Crystal; Symmetry; Case; measured; Theory; Remark; Result
PdCo₈; #139; (001) in-plane biaxial strain of +3%, no out-of-plane cell relaxation; -; MEAM (force field); -; "strain energy 30.80 meV per atom; average in-plane stress (σ_xx + σ_yy)/2 (tensile > 0) 13.12 GPa"
InGaPSb; R3m; +2.4% uniaxial strain along [0001]; -; DFT (PBEsol); -; cell volume per atom 27 Å3/atom
SrCaMgN₆C₆O₆; #146; -; -; r2SCAN+D3(BJ)-ATM; -; ΔH_f -1.3 eV/atom
Mg₃Hg₂Se₅; #160; -; -; evGW0@r2SCAN; -; calculated lowest direct band-gap energy E_dir 1.432 eV
ScMnFe₄; #216; -; -; GAM; -; ΔH_f 0.0 eV/atom
Ti6C3N2; C2/m; -; -; DFT (r2SCAN); -; "a-axis length 5.277 Å; lattice constant b 9.106 Å; length of lattice vector c 5.238 Å; crystallographic density D_x 4.921 g/cm³; average nearest-neighbor distance ⟨d_NN⟩ 2.058 Å; conventional unit-cell parameter β 109.6 degrees"
normal spinel MgAl₂O₄; -; -; -; HSE12s; -; calculated band-gap energy 7.6 eV
Cd₅S₄Se; #8; +4.5% uniaxial strain parallel to [010]; -; M08-HX; -; calculated lowest direct band-gap energy E_dir 3.878 eV
Cu3Au-type ZrIr₃; -; same cell size and shape as ZrPt₃; -; r2SCAN+rVV10; -; "DOS near E_F (about ±0.2 eV) 0.706 states/eV per atom; Fermi velocity averaged over the Fermi surface 4.919 10⁵ m/s"
Y2RuSi; P4/mmm; -; -; hybrid DFT (HSE06); without LO-TO splitting; highest optical phonon frequency at Γ 239 cm^-1
CsPbBr3; R-3c; +3% biaxial strain in the (0001) plane, other dimensions held; -; MACE-MPA-0+D3(BJ) (machine-learned potential); -; "strain energy 10.76 meV per atom; average in-plane stress (σ_xx + σ_yy)/2 (tensile > 0) 1.311 GPa"
LiZrRhSn; #216; -; -; BEEF-vdW; -; "isotropic Poisson ratio (VRH) 0.277; polycrystalline longitudinal sound velocity 5.165 km s⁻¹; aggregate shear-wave velocity V_S 2.870 km s⁻¹; θ_D from elastic constants 369.4 K"
TaNi₂Al; #123; -; -; r2SCAN+rVV10; -; ΔH_f -0.4 eV/atom
RuPt; #51; same cell size and shape as FePt; -; r2SCAN+rVV10; -; calculated band-gap energy 0.0 eV
MgCdS2; P4/mmm; -; -; SevenNet-0 (machine-learned potential); -; frequency of the lowest Γ-point optical mode (negative values denote imaginary frequencies) 74.04 cm^-1
Ba₂LaNbO₆; #12; +2% uniaxial deformation along [010], cell otherwise fixed; -; DFT (r2SCAN); -; "average nearest-neighbor distance ⟨d_NN⟩ 2.189 Å; d_min(Nb–first shell) 2.005 Å; maximum first-shell Nb–neighbour separation r_max 2.017 Å"
LaYV2O8; I-4m2; -; -; HSE06+BSE; doubtful; "lowest direct exciton binding energy 1.115 eV; E_opt (first bright exciton) 3.892 eV; n at 589 nm including e–h interaction 2.120"
GeO₂; #141; -; GeO2 (P42/mnm): volume 9.26 Å³/atom (diffraction); PET-MAD-S 1.6 (machine-learned potential); -; cell volume per atom 10 Å3/atom
PtNi5; P-6m2; -0.75% biaxial strain in the (0001) plane; -; MEAM (force field); -; frequency of the lowest Γ-point optical mode (negative values denote imaginary frequencies) 56.90 cm^-1
MgMo2O4; Fd-3m; -; -; hybrid DFT (HSE06); -; cell volume per atom 11 Å3/atom
SO₂; #4; pressure: 3 GPa; -; LAK; -; calculated band-gap energy 2.5 eV
MoCu2; I4/mmm; -; -; vdW-DF-C09; without LO-TO splitting; highest optical phonon frequency at Γ 243 cm^-1
Li2TlGaSe4; I-4; -; -; DFT (PBEsol); -; ΔH_f -0.7 eV/atom
Ru₂CuAl; #123; -; -; LAK; doubtful; Fermi velocity averaged over the Fermi surface 3.796 10⁵ m/s
InAl₂B₂As₅; #160; applied [112̄0]–[0001] shear of +3.38%; -; DFT (PBEsol); -; calculated band-gap energy 0.0 eV
BaAuZn₂; #166; -; -; TM; -; cell volume per atom 24 Å3/atom
CdPbC₄N₄S₄; #5; -; -; DFT (PBEsol); -; ΔH_f 0.2 eV/atom
W₂TiMoTe₈; #187; -1.5% uniaxial strain parallel to [112̄0]; -; rVV10; -; frequency of the lowest Γ-point optical mode (negative values denote imaginary frequencies) 13.35 cm^-1
TaRuCoZn; F-43m; -; -; HISS; -; cell volume per atom 13 Å3/atom
Ta₂W₇; #164; -; -; MACE-MPA-0 (machine-learned potential); -; bulk modulus B_0 353 GPa
MgMoCu₂; #123; -; -; DFT-LDA; -; cell volume per atom 13 Å3/atom
TiBr2; R3m; -; -; HSE06+D3; -; cell volume per atom 23 Å3/atom